Calculated properties

When Nb2VW (Fm-3m) is calculated with DFT (r2SCAN), the N(E) within ~0.2 eV of EF is 1.243 states/eV per atom and the average Fermi velocity is 5.143 10⁵ m/s. We ran LDA+SOC on GeMgO6Sc2 (P-3m1) ((0001)-plane biaxial strain: +1.6%) and found that its lowest Γ-point phonon frequency excluding acoustic modes (imaginary reported as negative) is 66.85 cm⁻¹. When Au2C (P63/mmc) (in the unit cell of Au2B) is calculated with DFT (r2SCAN), the N(E) within ~0.2 eV of EF is 0.372 states/eV per atom. We ran DFT-PBEsol on Ba3Sr3As2PBr3 (Cm) (remark: doubtful) and found that its electron effective mass is 0.44 mₑ. When BInN5Sc3 (Imm2) is calculated with r²SCAN+SOC, the volume is 11.4 Å³ per atom. We ran SevenNet-l3i5 (machine-learned potential) on TaTiRu10 (Imm2) and found that its shear sound speed (polycrystalline) is 1.987 km/s and its Debye temperature derived from elastic moduli is 276.1 K. When IrRu2Si3 (P4/mmm) is calculated with PET-OMat-S (machine-learned potential), the lowest Γ-point phonon frequency excluding acoustic modes (imaginary reported as negative) is 77.05 cm⁻¹. When Cu2HfP2 (P-3m1) is calculated with DFT (r2SCAN), the lattice parameter along the a axis is 3.779 Å, the c is 6.127 Å, the density ρ is 8.054 g/cm^3 and the mean distance to the closest neighbouring atom is 2.369 Å. Measurements on it find a = 3.799, c = 6.16 Å (powder). When AlC4Ta2Ti (P2/m) is calculated with DFT-PBEsol, the formation energy from the elements is -0.50 eV per atom. When Co4MoTa (F-43m) (in the unit cell of HfMoCo4) is calculated with hybrid DFT (HSE06), the calculated E_gap is 0.00 eV. We ran PET-MAD-S 1.6+D3(BJ) (machine-learned potential) on CuAu-ordered GaAlN2 (P-4m2) and found that its total energy with respect to the R3m structure is -0.87 meV atom⁻¹. We ran DFT-PBEsol on As2CsRbSr2 (P4mm) and found that its volume is 39.3 Å³ per atom. When Br3Si (R-3) (under 1 GPa) is calculated with r²SCAN+D3(BJ), the volume is 30.7 Å³ per atom. Experimentally, Br3Si (C2/m) at ambient pressure has a volume of 33.76 Å³/atom (173 K, diffraction). When As2K3Na2Rb (P3m1) is calculated with DFT-PBEsol, the G_VRH is 10.16 GPa, the Hill-averaged Young's modulus is 25.23 GPa, the elastic constant C11 is 33.47 GPa, the elastic constant C12 is 11.19 GPa and the elastic constant C13 is 8.54 GPa. When orthorhombic GeNi (Pnma) (ε_biax = +1.6% in the (010) plane, all other strains zero) is calculated with DFT (r2SCAN) (remark: without LO-TO splitting), the top zone-centre optical mode is 263 cm⁻¹. We ran hybrid DFT (HSE06) on Ca2Sn3 (Immm) and found that its lowest Γ-point phonon frequency excluding acoustic modes (imaginary reported as negative) is 51.87 cm⁻¹. When SrZn2Al2 (Fmmm) is calculated with DFT-PBEsol, the volume is 19.9 Å³ per atom. We ran DD-RSH-CAM on HfPtS4 (P-3m1) and found that its calculated min. direct gap is 2.077 eV. When TiWMoSi6 (Fmm2) is calculated with PET-MAD-S 1.6 (machine-learned potential), the formation energy from the elements is -0.39 eV per atom. When CdMg3SeTe3 (P3m1) is calculated with PET-MAD-S 1.6 (machine-learned potential), the volume is 32.2 Å³ per atom. When BaSSe2 (P-421m) is calculated with hybrid DFT (HSE06), the calculated min. direct gap is 2.010 eV. When Cd4S6SeZn3 (R3m) ((0001)-plane biaxial strain: +1%) is calculated with SevenNet-l3i5 (machine-learned potential), the strain energy is 1.364 meV atom⁻¹ and the mean biaxial stress (tension positive) is 0.901 GPa. We ran hybrid DFT (HSE06) on Ag4S5Se3Si2Zn2 (P1) (remark: doubtful: it includes the strain energy of another functional's geometry) and found that its enthalpy of mixing ΔH_mix from the Pc end members Ag2ZnSiS4 and Ag2ZnSiSe4 is 0.817 meV atom⁻¹. We ran MACE-MPA-0 (machine-learned potential) on Pd7PtB4 (Cm) and found that its compression modulus is 189 GPa. We ran HISS on CaPdCu2 (R3m) and found that its calculated E_gap is 0.00 eV. We ran HSE06+D3(BJ) on BiSb3SeTe5 (R3m) and found that its electron effective mass is 0.11 mₑ. When PtSiTi (F-43m) is calculated with PET-MAD-S 1.6 (machine-learned potential), the mean κ_lat (T = 300 K) is 37.95 W m⁻¹ K⁻¹ and the average lattice thermal conductivity of the isotopically pure crystal at 300 K is 39.35 W m⁻¹ K⁻¹. When Hg4MgS4Se (R3m) (ε_biax = +1.6% in the (0001) plane, all other strains zero) is calculated with DFT (r2SCAN), the lowest Γ-point phonon frequency excluding acoustic modes (imaginary reported as negative) is 19.38 cm⁻¹. When AgAlSiTe4 (I-4) is calculated with PET-MAD-S 1.6+D3(BJ) (machine-learned potential), the compression modulus is 34 GPa. When ullmannite-type BiIrS is calculated with DFT (r2SCAN), the calculated E_gap is 0.96 eV. When AsBaCu2P (I4mm) (in the unit cell of BaRh2AsP) is calculated with DFT (LDA), the N(E) within ~0.2 eV of EF is 0.489 states/eV per atom. When NNb2Ta (Cmmm) (in the unit cell of TaCr2N) is calculated with r²SCAN+rVV10, the N(E) within ~0.2 eV of EF is 0.498 states/eV per atom and the average Fermi velocity is 5.229 10⁵ m/s.